DFT results

kieserite-type FeSO4·H2O | revPBE+D3 (remark: D3 may have made this false) | bulk elastic modulus: 49 GPa; vs expt.: bulk modulus = 45.2 GPa (high-pressure XRD)
rutile-type zinc(II) fluoride | PBE+D3 | bulk elastic modulus: 103 GPa; vs expt.: bulk modulus = 105 GPa
monticellite (calcium magnesium orthosilicate) in #62 | revPBE+D3 | bulk elastic modulus: 104 GPa; vs expt.: bulk modulus = 113 GPa (olivine, single crystal, 300 K, isothermal, K' fixed at 4, natural sample with minor Fe, high-pressure X-ray diffraction)
terbium iron garnet (TbIG) | B3LYP | bulk elastic modulus: 157 GPa
matlockite-type barium chlorofluoride in #129 | revPBE+D3 | bulk elastic modulus: 41 GPa; vs expt.: bulk modulus = 62 GPa
orthorhombic Ca2CuO3 (dicalcium cuprate) in #71 | revPBE, Reuss's bound, as under hydrostatic pressure | bulk elastic modulus: 98 GPa
diaspore (aluminium oxide hydroxide) in #62 | r2SCAN+D4 | bulk elastic modulus: 160 GPa; vs expt.: bulk modulus = 145.3 GPa (ultrasonics by Haussühl)
filled skutterudite CeFe4P12 | vdW-DF3-opt2 | bulk elastic modulus: 164 GPa; vs expt.: bulk modulus = 162 GPa (filled skutterudite, high-pressure X-ray diffraction)